DFT-PBE predicts that SrAlGe [P-6m2] has a density of states within about 0.2 eV of the Fermi level of 0.425 states/eV per atom and a mean Fermi velocity of 5.952 10⁵ m/s.

vdW-DF2 predicts that Ca2NCl [R-3m] (remark: without LO-TO splitting) has a highest zone-center phonon frequency of 422 cm⁻¹.

DFT-PBEsol gives PtCoNiAl3 [P4mm] a bulk modulus of 190 GPa.

DFT (LDA) gives cubic BaCl2 a shear modulus (Hill average) of 13.61 GPa, a Young's modulus (Hill average) of 36.58 GPa, an elastic constant C11 of 62.05 GPa, an elastic constant C12 of 27.41 GPa and an elastic constant C44 of 11.58 GPa.

SevenNet-0 (machine-learned potential) gives ordered Sc0.5In0.5N [P4/nmm] a shear modulus (Hill average) of 91.49 GPa, a Young's modulus (Hill average) of 234.8 GPa, an elastic constant C11 of 323.9 GPa, an elastic constant C12 of 101.0 GPa, an elastic constant C13 of 131.1 GPa and an elastic constant C33 of 253.7 GPa.

DFT-PBE gives hexagonal close-packed Os a volume of 14 Å³ per atom. Experiment gives it a volume of 13.99 Å³/atom (diffraction).

MEAM (force field) predicts that 9R Li [R-3m] has an energy relative to the bcc structure of 0.00 meV/atom.

MACE-MPA-0+D3(BJ) (machine-learned potential) predicts that ordered Mg0.5Zn0.5Te [P-4m2] has a volume of 31 Å³ per atom.

DFT-PBEsol gives bcc V (+1% (001) biaxial strain) a resistivity times mean free path, ρλ (in the basal plane) of 3.442 10⁻¹⁶ Ω m², a resistivity times mean free path, ρλ (along c) of 3.318 10⁻¹⁶ Ω m², an energy relative to the unstrained cell of 1.795 meV/atom and a mean in-plane stress, positive in tension of 2.443 GPa.

DFT-PBE gives Na2LiCo3O6 [C2/m] an energy of mixing from LiCoO2 and NaCoO2 in the R-3m structure of 18.53 meV/atom.

DFT (LDA) gives CuAu3 [Pm-3m] (on the lattice of LiAu3) a Poisson's ratio (Hill average) of 0.406, a longitudinal speed of sound in a polycrystal of 3.654 km/s, a transverse speed of sound in a polycrystal of 1.457 km/s and an elastic Debye temperature of 196.5 K.

DFT-r2SCAN gives NaSnSi [P4/nmm] a lowest optical phonon at the zone centre (negative if imaginary) of 58.69 cm⁻¹.

DFT-PBEsol gives MgHg2Te3 [I-4m2] a shear modulus (Hill average) of 12.89 GPa, a Young's modulus (Hill average) of 34.88 GPa, an elastic constant C11 of 62.72 GPa, an elastic constant C12 of 23.76 GPa, an elastic constant C13 of 34.12 GPa and an elastic constant C33 of 47.83 GPa.

DFT-r2SCAN predicts that lonsdaleite Si (+3% (0001) biaxial strain) has a volume of 21 Å³ per atom. As measured, unstrained Si (Fd-3m) has a volume of 20.02 Å³/atom (diffraction).

DFT-PBEsol gives Hg2ZnS3 [P3m1] a calculated band gap of 0.0 eV.

RPBE predicts that C [Fd-3m] (ε_[001] = -0.8%, uniaxial) has a lowest optical phonon at the zone centre (negative if imaginary) of 1285 cm⁻¹.

WC gives rock-salt TiN [Fm-3m] (at 7.5 GPa) a density of states within about 0.2 eV of the Fermi level of 0.393 states/eV per atom and a mean Fermi velocity of 7.455 10⁵ m/s.

DFT-PBE predicts that Y3ZrB8 [P6/mmm] has a volume of 12 Å³ per atom.

GW (G₀W₀@PBE) gives YScInN3 [P3m1] a calculated band gap of 2.0 eV.

MS2 predicts that B2 IrAl [Pm-3m] (remark: doubtful) has a density of states within about 0.2 eV of the Fermi level of 0.246 states/eV per atom.

vdW-DF-cx predicts that Au5Sn [R32] has a density of states within about 0.2 eV of the Fermi level of 0.270 states/eV per atom.

DFT-PBEsol predicts that BaSb2O6 [P-31m] has a lowest optical phonon at the zone centre (negative if imaginary) of 90.95 cm⁻¹, a mean lattice thermal conductivity at 300 K of 7.562 W/(m K), a lattice thermal conductivity across the c axis at 300 K of 9.448 W/(m K), a lattice thermal conductivity along the c axis at 300 K of 3.789 W/(m K) and a mean lattice thermal conductivity at 300 K with a single isotope of each element of 7.611 W/(m K).

PBE+D3(BJ) gives BAl2As3 [I-4m2] a volume of 20 Å³ per atom.

DFT-PBEsol gives zinc-blende ZnO (+1.5% (001) biaxial strain) an energy relative to the unstrained cell of 1.486 meV/atom and a mean in-plane stress, positive in tension of 1.366 GPa.

DFT-r2SCAN gives hcp Re [P63/mmc] a volume of 15 Å³ per atom. When it is measured, the volume is 14.71 Å³/atom (diffraction).

DFT-r2SCAN gives Li2ZrN2 [P-3m1] a volume of 10 Å³ per atom.

DFT-PBE predicts that zinc-blende ZnSe [F-43m] (+1.5% (001) biaxial strain) has a volume of 24 Å³ per atom. As measured, unstrained ZnSe (F-43m) has a volume of 22.76 Å³/atom (diffraction).

DFT-PBEsol predicts that AuTa [P4/mmm] has a density of states within about 0.2 eV of the Fermi level of 0.686 states/eV per atom, a mean Fermi velocity of 6.178 10⁵ m/s, a shear modulus (Hill average) of 82.16 GPa, a Young's modulus (Hill average) of 219.2 GPa, an elastic constant C11 of 324.5 GPa and an elastic constant C12 of 137.8 GPa.

PW91 gives CaC2-I [I4/mmm] (ε_[110] = +3%, uniaxial) an energy relative to the unstrained cell of 3.537 meV/atom and a uniaxial stress, positive in tension of 2.374 GPa.

DFT-r2SCAN predicts that Ti2RuAl [P4/mmm] has a volume of 15 Å³ per atom.

HSEsol predicts that GeC [R-3m] (ε_[1-100] = +3%, uniaxial) has a calculated band gap of 1.1 eV.

PET-OMAD-S (machine-learned potential) predicts that CdAs2O6 [P-31m] (ε_[0001] = +1.5%, uniaxial) has a volume of 11 Å³ per atom. As measured, unstrained CdAs2O6 (P-31m) has a volume of 10.91 Å³/atom (293 K, diffraction).